As measured, AgAlSe2 (I-42d) has a volume of 23.83 Å³/atom (diffraction).
Task: estimate the optB86b-vdW result for chalcopyrite silver aluminum selenide.
Answer: volume per atom 25 A^3/atom

Q: What does r2SCAN give for CsRbOsO4 (I-4)?
A: The volume per atom is 27 A^3/atom.

In experiments on TiNi3 (P63/mmc), the volume is 11.67 Å³/atom (diffraction).
Task: estimate the r2SCAN result for D022-TiNi3.
Answer: volume per atom 11 A^3/atom

Task: estimate the r2SCAN result for V12IrRh3 (Fm-3, #202).
Answer: volume per atom 13 A^3/atom

Task: estimate the PBEsol result for Ca6O5F (C2/m).
Answer: volume per atom 14 A^3/atom

Task: estimate the MS-B86bl result for MgZnHfO4 (Cm, #8).
Answer: volume per atom 13 A^3/atom

Task: estimate the PBEsol result for Hf4NiPd7Sn4 (P-43m).
Answer: volume per atom 17 A^3/atom

Task: estimate the r2SCAN result for MoW3Cr9 (R3m, #160).
Answer: volume per atom 13 A^3/atom

Q: What does PET-MAD-S 1.6 (machine-learned potential) give for W6Si3C2N (P2, #3)?
A: The volume per atom is 13 A^3/atom.

Q: What does PBEsol give for Sc5Sb4Se (I4/m, #87)?
A: The volume per atom is 23 A^3/atom.

Task: estimate the r²SCAN+D3(BJ) result for HfZr3S8 (R-3m, #166).
Answer: volume per atom 23 A^3/atom

Q: What does PBEsol give for V2MoFe (Pmma, #51)?
A: The volume per atom is 13 A^3/atom.

Q: What does HSE06 give for Cd2Zn4S2Te3Se (Cm)?
A: The volume per atom is 27 A^3/atom.

Task: estimate the r2SCAN result for Ta2NbVN4 (P-6m2, #187).
Answer: volume per atom 10 A^3/atom

Task: estimate the PBEsol result for Al2AsSb (R-3m).
Answer: volume per atom 20 A^3/atom

Task: estimate the MACE-MPA-0 (machine-learned potential) result for Sr2ScO3Cl (P4/nmm, #129).
Answer: volume per atom 17 A^3/atom

Q: What does PBEsol give for Ti6CrMn2Ir3 (Cmmm)?
A: The volume per atom is 14 A^3/atom.

Q: What does r2SCAN give for Ca2SF2 (I4/mmm, #139)?
A: The volume per atom is 17 A^3/atom.

Q: What does GAM give for BaGaSnSb3 (P21/m)?
A: The volume per atom is 38 A^3/atom.

Q: What does MACE-MPA-0 (machine-learned potential) give for Ti2V2ZnAlC2 (Imm2, #44)?
A: The volume per atom is 13 A^3/atom.

Task: estimate the r2SCAN result for Au4In4TeSe7 (Pm, #6).
Answer: volume per atom 30 A^3/atom

Q: What does PET-OMat-S+D3(BJ) (machine-learned potential) give for GaBAs2 (P3m1, #156)?
A: The volume per atom is 18 A^3/atom.

Task: estimate the r²SCAN+D3(BJ) result for Sc2S3 (P-3m1).
Answer: volume per atom 21 A^3/atom

Task: estimate the PET-OMAD-S (machine-learned potential) result for Y4Au4Si3Ge (Cm, #8).
Answer: volume per atom 20 A^3/atom

Task: estimate the MACE-MPA-0 (machine-learned potential) result for Nb2Mn2Ru2AlGa (P-4m2, #115).
Answer: volume per atom 14 A^3/atom

Q: What does rVV10 give for SbPS (P1, #1)?
A: The volume per atom is 27 A^3/atom.

Q: What does AM05 give for TiMo3 (Fm-3m, #225)?
A: The volume per atom is 15 A^3/atom.

Q: What does EAM (force field) give for Ta5Co (C2/m, #12)?
A: The volume per atom is 17 A^3/atom.

Q: What does EAM (force field) give for TiMo (Pmmn, #59)?
A: The volume per atom is 17 A^3/atom.

Task: estimate the r2SCAN result for Ba2ZnIn (Fm-3m, #225).
Answer: volume per atom 37 A^3/atom

Task: estimate the PBEsol result for Pt12Al3Ga (P-42m).
Answer: volume per atom 15 A^3/atom

As measured, Cd2SnO4 (Pbam) has a volume of 12.51 Å³/atom (diffraction).
Task: estimate the LDA result for cadmium stannate (Cd2SnO4) (Pbam, #55).
Answer: volume per atom 12 A^3/atom